compound; space group; case; functional; result; experiment
YGa3B4O12; R32; at p = 16 GPa; GW (G₀W₀@r2SCAN); theoretical lowest direct bandgap 8.094 eV; -
scandium indium oxide ScInO3; Pmn2_1; same cell size and shape as YScO3; r²SCAN; theoretical lowest direct bandgap 2.629 eV; -
C7H7ClN2O; P-1; -; RS-DDH; theoretical lowest direct bandgap 5.131 eV; -
C2Cl4N3P; Cmcm; at 1 GPa; MS0; theoretical lowest direct bandgap 4.099 eV; -
γ-InSe; R3m; -; HSE06+D3; theoretical lowest direct bandgap 1.217 eV; smallest direct gap = 1.35 eV (rhombohedral)
Lu2InGa2N5; I4mm; -; HSE06; "theoretical lowest direct bandgap 1.570 eV; median optical transition energy E_med 6.532 eV"; -
4H-Si; P63/mmc; -; r²SCAN; theoretical lowest direct bandgap 1.624 eV; Si (Fd-3m): smallest direct gap = 3.5 eV (single crystal, approximate)
Ge2Bi2Se5; -; sheet, +0.5% biaxial strain in its plane; sX-LDA; theoretical lowest direct bandgap 1.019 eV; -
lithium lutetium nickel silicide LiLuNiSi; F-43m; -; HSE06; "theoretical lowest direct bandgap 1.251 eV; Voigt–Reuss–Hill shear modulus 61.62 GPa; isotropic Young's modulus in the Voigt–Reuss–Hill (VRH) scheme 155.1 GPa; elastic constant C11 185.0 GPa; elastic constant C12 68.03 GPa; elastic constant C44 63.81 GPa"; -
lithium niobium ruthenium germanide LiNbRuGe; F-43m; -; r²SCAN; theoretical lowest direct bandgap 1.567 eV; -
GeCl3F3Si; C2/m; -; HSE06+D3; theoretical lowest direct bandgap 6.409 eV; -
C8H5BrN2O6; P-1; -; v2-sregTM; theoretical lowest direct bandgap 2.621 eV; -
lead mercury zinc sulfide Pb3HgZnS5; R3m; -; LDA; theoretical lowest direct bandgap 0.962 eV; -
LiZn2SbSe4; I-42m; -; HSE06; theoretical lowest direct bandgap 1.870 eV; -
rubidium zinc chloride RbZn2Cl5; C2; -; M05-2X; theoretical lowest direct bandgap 8.351 eV; -
Nb2Re2S7Te; Pm; uniaxial strain ∥ [010]: +1.5%; HISS; "theoretical lowest direct bandgap 1.615 eV; directionally averaged hole effective mass (harmonic mean) 0.942 mₑ"; -
tin bromide SnBr2; P-3m1; -; GW (G₀W₀@r2SCAN); theoretical lowest direct bandgap 3.134 eV; SnBr2 (Pnma): band gap = 3.4 eV (powder, 300 K, diffuse reflectance)
magnesium zirconium fluoride MgZrF6; P4/mmm; (001) biaxial strain, ε = +0.8%; r²SCAN; theoretical lowest direct bandgap 0.743 eV; -
rubidium vanadium chloride RbVCl6; C2/m; -; HSE06; theoretical lowest direct bandgap 2.096 eV; -
SrSi4O9; P-6c2; on the lattice of BaSi4O9; TM; theoretical lowest direct bandgap 4.323 eV; -
Cu4Ge2TeSSe4; Cm; (010) biaxial strain, ε = -2%; EV93; theoretical lowest direct bandgap 0.264 eV; -
InAl3PAs3; Pmm2; -2.4% uniaxial strain along [001]; r²SCAN; theoretical lowest direct bandgap 1.641 eV; -
MgCdPbHgSe4; I-4; at p = 4.5 GPa; vdW-DF2; theoretical lowest direct bandgap 1.428 eV; -
SbSe2; C2/m; -; LDA; theoretical lowest direct bandgap 0.746 eV; -
SrAg2SiS3Se; P1; -; LDA; theoretical lowest direct bandgap 0.966 eV; -
Rb2CdGeSe4; I-4; on the lattice of K2CdGeSe4; TPSSh; "theoretical lowest direct bandgap 2.518 eV; median optical transition energy E_med 6.179 eV"; -
strontium lanthanum tin oxide SrLa2SnO6; R3; (0001) biaxial strain, ε = +1%; PBEsol; theoretical lowest direct bandgap 3.650 eV; -
indium lead zirconium oxide In2PbZrO6; R3; -; r2SCAN0; "theoretical lowest direct bandgap 5.159 eV; median optical transition energy E_med 9.330 eV"; -
Li2Nb2Se3S; P3m1; -; CAM-B3LYP; theoretical lowest direct bandgap 3.967 eV; -
H2TeNF5; P21; -; evGW@r2SCAN; theoretical lowest direct bandgap 8.306 eV; -
Ba2HfOS3; Immm; -; GW (G₀W₀@r2SCAN); theoretical lowest direct bandgap 3.082 eV; -
RbMg4PAs2; P4/mmm; -; HSE06; "theoretical lowest direct bandgap 2.048 eV; directionally averaged hole effective mass (harmonic mean) 0.703 mₑ"; -